Calculated properties

rhombohedral NaNbO3 [R3c, #161] by DFT-PBE -> Voigt–Reuss–Hill shear modulus 41.74 GPa, isotropic Young's modulus in the Voigt–Reuss–Hill (VRH) scheme 110.0 GPa, elastic constant C11 188.5 GPa, elastic constant C12 65.98 GPa, elastic constant C13 55.94 GPa, elastic constant C33 175.2 GPa
HgSeTeZn [P3m1, #156] by Stillinger-Weber (force field) -> Voigt–Reuss–Hill shear modulus 19.09 GPa, isotropic Young's modulus in the Voigt–Reuss–Hill (VRH) scheme 51.36 GPa, elastic constant C11 75.92 GPa, elastic constant C12 42.68 GPa, elastic constant C13 42.45 GPa, elastic constant C33 94.35 GPa
In2GaPAs2 [Imm2] by SevenNet-0 (machine-learned potential) -> Voigt–Reuss–Hill shear modulus 22.46 GPa, isotropic Young's modulus in the Voigt–Reuss–Hill (VRH) scheme 58.91 GPa
BaCaO6Ti2 [Fm-3m, #225] by DFT-r2SCAN -> Voigt–Reuss–Hill shear modulus 118.7 GPa, isotropic Young's modulus in the Voigt–Reuss–Hill (VRH) scheme 293.9 GPa, elastic constant C11 339.3 GPa, elastic constant C12 111.5 GPa, elastic constant C44 121.9 GPa
CoMgO2 [Pmmm, #47] by rigid-ion Morse (force field) -> Voigt–Reuss–Hill shear modulus 97.87 GPa, isotropic Young's modulus in the Voigt–Reuss–Hill (VRH) scheme 244.9 GPa
spinel MgRh2O4 [Fd-3m] by CHGNet 0.3.0 (machine-learned potential) -> Voigt–Reuss–Hill shear modulus 29.03 GPa, isotropic Young's modulus in the Voigt–Reuss–Hill (VRH) scheme 81.33 GPa, elastic constant C11 171.7 GPa, elastic constant C12 118.5 GPa, elastic constant C44 30.78 GPa, Poisson's ratio (Voigt–Reuss–Hill average) 0.401
HgNb2 [P63/mmc, #194] by MACE-MPA-0 (machine-learned potential) -> Voigt–Reuss–Hill shear modulus 40.86 GPa, isotropic Young's modulus in the Voigt–Reuss–Hill (VRH) scheme 113.0 GPa, elastic constant C11 218.5 GPa, elastic constant C12 163.7 GPa, elastic constant C13 91.26 GPa, elastic constant C33 325.7 GPa
Al9Ti2W [P4/mmm, #123] by EAM (force field) -> Voigt–Reuss–Hill shear modulus 26.32 GPa, isotropic Young's modulus in the Voigt–Reuss–Hill (VRH) scheme 70.76 GPa, elastic constant C11 97.74 GPa, elastic constant C12 60.85 GPa, elastic constant C13 65.32 GPa, elastic constant C33 104.8 GPa
rutile SnO2 [P42/mnm] by DFT-PBE -> Voigt–Reuss–Hill shear modulus 84.01 GPa, isotropic Young's modulus in the Voigt–Reuss–Hill (VRH) scheme 216.6 GPa, elastic constant C11 208.9 GPa, elastic constant C12 139.8 GPa, elastic constant C13 127.3 GPa; vs experiment: shear modulus 101 GPa (single crystal, Voigt-Reuss-Hill average of ultrasonic elastic constants), Young's modulus 230 GPa (typical, dense ceramic), C11 261.7 GPa (single crystal), C12 177.2 GPa (single crystal), C13 156 GPa (single crystal, ultrasonic pulse superposition)
MgZn5Se6 [Pmm2] by PET-OMAD-S (machine-learned potential) -> Voigt–Reuss–Hill shear modulus 24.95 GPa, isotropic Young's modulus in the Voigt–Reuss–Hill (VRH) scheme 65.60 GPa, Poisson's ratio (Voigt–Reuss–Hill average) 0.315, longitudinal acoustic velocity (polycrystalline average) 4.308 km s⁻¹, transverse sound velocity vt of the polycrystalline aggregate 2.241 km s⁻¹, Debye temperature (elastic) 262.6 K
ordered Si0.5Ge0.5 [Cm, #8] by DFT-PBEsol -> Voigt–Reuss–Hill shear modulus 55.69 GPa, isotropic Young's modulus in the Voigt–Reuss–Hill (VRH) scheme 136.2 GPa
Br3GeRb [Pm-3m, #221], using the RbSnBr3 cell parameters by DFT (LDA) -> Voigt–Reuss–Hill shear modulus 9.21 GPa, isotropic Young's modulus in the Voigt–Reuss–Hill (VRH) scheme 22.11 GPa, elastic constant C11 29.58 GPa, elastic constant C12 3.65 GPa, elastic constant C44 7.31 GPa
6H-SeZn, initial symmetry P63mc by SevenNet-0+D3(BJ) (machine-learned potential) -> Voigt–Reuss–Hill shear modulus 22.46 GPa, isotropic Young's modulus in the Voigt–Reuss–Hill (VRH) scheme 60.41 GPa, elastic constant C11 97.05 GPa, elastic constant C12 54.64 GPa, elastic constant C13 42.75 GPa, elastic constant C33 109.5 GPa; vs experiment: SeZn (F-43m): shear modulus 29.1 GPa, Young's modulus 67.2 GPa (polycrystal, 298 K, chemical vapour deposited)
As2B3GaSb2 [P3m1, #156] by SevenNet-0 (machine-learned potential) -> Voigt–Reuss–Hill shear modulus 34.72 GPa, isotropic Young's modulus in the Voigt–Reuss–Hill (VRH) scheme 92.78 GPa, elastic constant C11 150.7 GPa, elastic constant C12 74.43 GPa, elastic constant C13 56.75 GPa, elastic constant C33 171.5 GPa
diamond-cubic Ge [Fd-3m] by Tersoff (force field) -> Voigt–Reuss–Hill shear modulus 58.05 GPa, isotropic Young's modulus in the Voigt–Reuss–Hill (VRH) scheme 138.7 GPa, elastic constant C11 138.5 GPa, elastic constant C12 44.43 GPa, elastic constant C44 66.83 GPa, Poisson's ratio (Voigt–Reuss–Hill average) 0.195; vs experiment: shear modulus 52 GPa (diamond cubic, 300 K, square root of c44(c11-c12)/2 from single-crystal constants), Young's modulus 133 GPa (single crystal, 298 K, whisker, along its axis), C11 129 GPa (single crystal, 300 K), C12 48.3 GPa (single crystal, 298 K), C44 66.66 GPa (single crystal, 298 K), Poisson's ratio 0.28
hexagonal GaN, using the AlN cell parameters by MACE-MPA-0 (machine-learned potential) -> Voigt–Reuss–Hill shear modulus 93.52 GPa, isotropic Young's modulus in the Voigt–Reuss–Hill (VRH) scheme 246.6 GPa, elastic constant C11 381.2 GPa, elastic constant C12 188.8 GPa, elastic constant C13 135.6 GPa, elastic constant C33 359.2 GPa; vs experiment: unstrained GaN (P63mc): shear modulus 118 GPa, Young's modulus 320 GPa, C12 145 GPa (298 K), C33 398 GPa (single crystal, 300 K); unstrained GaN (wurtzite, P63mc): C11 390 GPa, C13 106 GPa (single crystal, bulk)